- AsF₄O₄Sb₃ (P1, No. 1): rVV10 (remark: without LO-TO splitting) highest zone-center phonon 678 cm-1
- barium strontium gallium oxide BaSr₂GaO (P4/mmm, No. 123): HSE06 (remark: without LO-TO splitting) highest zone-center phonon 222 cm-1
- InSn (P4/mmm), -1% uniaxial strain along [100]: SevenNet-0 (machine-learned potential) (remark: without LO-TO splitting) highest zone-center phonon 47 cm-1
- ordered ZrAl₀.₅In₀.₅ (Pmmm, No. 47): HISS (remark: without LO-TO splitting) highest zone-center phonon 265 cm-1
- V5Mo (P-3m1), -1.2% biaxial strain in the (0001) plane: r2SCAN (remark: without LO-TO splitting) highest zone-center phonon 290 cm-1
- Ag-Au-Zn compound Ag₂Au₃Zn (P4/mmm, No. 123): PET-OMat-S (machine-learned potential) (remark: without LO-TO splitting) highest zone-center phonon 162 cm-1
- tetragonal rutile O₂V, at 10 GPa: PBEsol (remark: without LO-TO splitting) highest zone-center phonon 747 cm-1 [measured: O2V (low-temperature phase, P21/c) at ambient pressure: highest zone-centre phonon = 710 cm⁻¹ (infrared-active, E perpendicular to a_m, infrared spectroscopy)]
- ordered CdI₀.₅Cl₁.₅ (Cm, No. 8): rVV10 (remark: without LO-TO splitting) highest zone-center phonon 214 cm-1
- alpha-O₇V₂Zn₂ (C2/c, No. 15), +2.25% shear strain between [010] and [100]: PBEsol (remark: without LO-TO splitting) highest zone-center phonon 964 cm-1
- nickel germanide NiGe (P2₁3, No. 198): PET-OMAD-S (machine-learned potential) (remark: without LO-TO splitting) highest zone-center phonon 249 cm-1
- Co-Ni-Cu-Sn compound CoNi₃Cu₂Sn₂ (Fmmm, No. 69), at 6 GPa: HSE06 (remark: without LO-TO splitting) highest zone-center phonon 280 cm-1
- wurtzite BeS (P63mc), at 4.5 GPa: HSEsol (remark: without LO-TO splitting) highest zone-center phonon 656 cm-1
- Ba-Pt compound BaPt₃ (R-3m, No. 166), -4.5% uniaxial strain along [11-20]: PBEsol (remark: without LO-TO splitting) highest zone-center phonon 206 cm-1
- Rh-Pt-Cu-Al compound Rh₂PtCuAl₄ (R-3m, No. 166): HISS (remark: without LO-TO splitting) highest zone-center phonon 334 cm-1
- B3 BeSe, at 20 GPa: r2SCAN (remark: without LO-TO splitting) highest zone-center phonon 632 cm-1 [measured: BeSe (F-43m): highest zone-centre phonon = 501 cm⁻¹ (film, Raman scattering)]
- Ti-Ir compound TiIr (Cmmm, No. 65), +0.75% biaxial strain in the (001) plane: HSE06 (remark: without LO-TO splitting) highest zone-center phonon 318 cm-1